First-principles data

HSE06 run on Al2ZnO4 spinel in Fd-3m finished: calculated energy band gap = 5.9 eV
PBEsol run on Ni6AgAl2 in Fmmm, on the lattice of Pd6AgAl2 finished: calculated energy band gap = 0.0 eV
PBEsol+DMFT run on Co2NiCu2 in R-3m finished: calculated energy band gap = 0.0 eV
HSE12+SOC run on Ga2NbV2 in P4/mbm, -2.4% axial strain along [110] at fixed cross-section finished: calculated energy band gap = 0.0 eV
r²SCAN-L run on Pd2La3O7 in I4/mmm finished: calculated energy band gap = 0.0 eV
GAM run on In4Cu5Pt in P3m1 finished: calculated energy band gap = 0.0 eV
CAM-B3LYP run on RbYbSe2 in R-3m, -1% biaxial strain in the (0001) plane (remark: 4f levels left out) finished: calculated energy band gap = 5.6 eV
PBEsol run on MoNbBa2O6 in Fm-3m (remark: not the ground state) finished: calculated energy band gap = 0.0 eV
HSE06+D3 run on C6H5NO2 in P-1, at 0.5 GPa finished: calculated energy band gap = 4.4 eV
vdW-DF2 run on H5AsCl2 in Imm2 finished: calculated energy band gap = 4.0 eV
N12-SX run on ordered Mg0.75Cd0.25O in Cmmm finished: calculated energy band gap = 4.1 eV
MS2 run on WSnO5 in C2, ε_[010] = +3%, uniaxial finished: calculated energy band gap = 2.5 eV
r²SCAN-L run on TiAg in R-3m finished: calculated energy band gap = 0.0 eV
HSE06 run on Ga3BP4 in I-42m finished: calculated energy band gap = 1.9 eV
HSE06 run on Be3Cd2S5 in I-4m2 finished: calculated energy band gap = 3.5 eV
HSE06 run on AlCdCsP2 in C2/m finished: calculated energy band gap = 1.7 eV
LC-ωPBE run on bcc SF6 in Im-3m finished: calculated energy band gap = 15.3 eV
N12-SX run on Sn2ZrS4Te2 in P-3m1 finished: calculated energy band gap = 0.0 eV
LC-ωPBE run on C4H12F4O2Te2Pb2 in P-1, at 4.5 GPa finished: calculated energy band gap = 9.4 eV
HSE06 run on Co6Cu3AlIn2 in C2/m finished: calculated energy band gap = 0.0 eV
PBEsol0 run on Mo2CsScO8 in P-3m1 finished: calculated energy band gap = 6.0 eV
SCAN+rVV10 run on PtAl in P4/mmm finished: calculated energy band gap = 0.0 eV [experiment: PtAl (P213): band gap = 0 eV (a metal, no gap)]
TASK run on ZnCs2I4 in P2_1/m, constrained to the Cs2CdI4 lattice finished: calculated energy band gap = 5.0 eV
HSE06 run on Ag4SiGeS6 in Cm, at 6 GPa finished: calculated energy band gap = 2.1 eV